InAsSe [Pnma] was studied in HSE06+D3, where its volume equals 24.7 Å³ per atom. ZnAlAsSe [Pmm2] was studied in hybrid DFT (HSE06), where its volume equals 23.1 Å³ per atom. B2 RhGa [Pm-3m] was studied in r2SCAN+rVV10, where its volume equals 13.4 Å³ per atom. In experiments on it, the volume is 13.55 Å³/atom (diffraction). Ba16MoTe7O40 [P-1] was studied in r2SCANh, where its volume equals 15.8 Å³ per atom. PbCu2MgSe4 [I-4] was studied in DFT (r2SCAN), where its volume equals 24.8 Å³ per atom. Within r2SCAN+rVV10, cubic magnesium silicide is found to have a volume of 21.0 Å³ per atom. When it is measured, the volume is 21.22 Å³/atom (diffraction). silicon (Si) [Ia-3] was studied in DFT (r2SCAN), where its volume equals 18.4 Å³ per atom. When Si (Ia-3) is measured, the volume is 18.26 Å³/atom (diffraction). NpPd8 [I4/mmm] was studied in DFT (r2SCAN), where its volume equals 16.0 Å³ per atom. half-Heusler GdNiBi was studied in DFT (r2SCAN), where its volume equals 22.8 Å³ per atom. Ni5ZrO4(BO3)2 [Pmc21] was studied in r2SCAN+U+rVV10, where its volume equals 9.8 Å³ per atom. Nb5Si4 [P41212] was studied in DFT (r2SCAN), where its volume equals 15.8 Å³ per atom. Zr2SnO2 [I4/mmm] was studied in r2SCAN+rVV10, where its volume equals 15.8 Å³ per atom. Fe3Pt7 [P4/mmm] was studied in DFT (r2SCAN), where its volume equals 14.5 Å³ per atom. α-zinc pyrophosphate was studied in DFT (r2SCAN), where its volume equals 11.1 Å³ per atom. Experimentally, it has a volume of 11.02 Å³/atom (350 K, diffraction). Cs2Mo3O10 [C2/c] was studied in r2SCAN+U, where its volume equals 19.6 Å³ per atom. Within HSE06+D3, Na2PdS2 [Cmc21] is found to have a volume of 18.6 Å³ per atom.